In2AlGaO6 in R3 (-3% biaxial strain in the (0001) plane, other dimensions held) was studied in DFT-PBE (remark: doubtful), where its reciprocal of the direction-averaged inverse hole effective mass equals 2.415 m₀ and its E(ε) − E(0) equals 31.86 meV atom⁻¹. Cd4S2SeTe in No. 156 was studied in DFT (r2SCAN), where its wavenumber of the lowest-lying optical phonon at the Brillouin zone centre (negative if imaginary) equals 24.60 cm-1. Within revPBE, Hf3Zr2N5 in R-3m is found to have a density of states N(E) averaged over approximately EF ± 0.2 eV of 0.332 states/eV per atom. Mn2PBr in No. 156 was studied in rev-vdW-DF2, where its cell volume per atom equals 21.4 Å3/atom. ordered Cd0.5Zn0.5O in No. 156 was studied in DFT-PBE, where its E_form equals -1.18 eV atom⁻¹. Within PET-OMAD-S (machine-learned potential), NbCu3P2Cl2 in No. 42 (at a pressure of 3 GPa) is found to have a cell volume per atom of 17.9 Å3/atom. antifluorite K2Se in Fm-3m (+1.5% biaxial strain in the (001) plane) was studied in DFT (LDA) (remark: doubtful), where its reciprocal of the direction-averaged inverse hole effective mass equals 2.697 m₀. Within PET-MAD-S 1.6 (machine-learned potential), AlIn2YN4 in No. 119 is found to have a cell volume per atom of 12.2 Å3/atom. SnCu in No. 194 (in the AuSn lattice) was studied in DFT (r2SCAN), where its ⟨dNN⟩ equals 2.839 Å and its mean bond length between the Cu site and its 8 nearest neighbours equals 2.859 Å. W3MoS4Se4 in Pmm2 was studied in GFN1-xTB (tight binding), where its cell volume per atom equals 18.0 Å3/atom. Within DFT-PBE, a sheet of Sn3HfS8 is found to have an electron affinity of 5.90 eV. A sheet of WMo2S6 was studied in DFT-PBE, where its calculated smallest valence-to-conduction band gap at the same k-point equals 1.701 eV. Within DFT-PBEsol, In3La in No. 221 is found to have a cell volume per atom of 26.0 Å3/atom. Ti2Se2STe in No. 156 was studied in r2SCAN+rVV10, where its N(EF) equals 0.465 states/eV per atom. Within DFT-PBEsol, LiNaAsPN4 in No. 82 ([001] axis strained uniaxially by -1.5%) is found to have an average transverse strain of 0.463 %. Within MACE-MPA-0 (machine-learned potential), NbTi2YO8 in No. 82 is found to have a wavenumber of the lowest-lying optical phonon at the Brillouin zone centre (negative if imaginary) of 76.35 cm-1. SnSi3 in Fmm2 (+0.75% biaxial strain in the (010) plane) was studied in DFT-PBE (remark: without LO-TO splitting), where its maximum zone-center phonon frequency (no LO-TO splitting) equals 460 cm-1. elpasolite Cs2LiLaCl6 in Fm-3m (at 2 GPa) was studied in PBEsol+D3(BJ), where its cell volume per atom equals 26.5 Å3/atom. Within DFT-PBE, Zr2CaBaO6 in No. 123 is found to have a cell volume per atom of 14.7 Å3/atom. Cs3As in Fm-3m (at 2 GPa) was studied in PBE+D3(BJ), where its Hill-averaged Poisson ratio equals 0.348. Experiment gives unstrained Sc3BSn (Pm-3m) a volume of 19.10 Å³/atom (diffraction). Within DFT-PBE, Sc3BSn in No. 221 ([111] axis strained uniaxially by +1%) is found to have a cell volume per atom of 20.3 Å3/atom. Within SevenNet-l3i5 (machine-learned potential), In5NAs4 in Cm is found to have a K0 of 51 GPa. When InTe (Fm-3m) is measured, the volume is 29.22 Å³/atom (diffraction). InTe in No. 225 was studied in PET-MAD-S 1.6 (machine-learned potential), where its cell volume per atom equals 30.3 Å3/atom. HgSO4 in F-43m was studied in DFT (LDA), where its reciprocal of the direction-averaged inverse hole effective mass equals 5.896 m₀, its elastic constant C11 equals 63.80 GPa, its elastic constant C12 equals 71.68 GPa and its elastic constant C44 equals -11.86 GPa.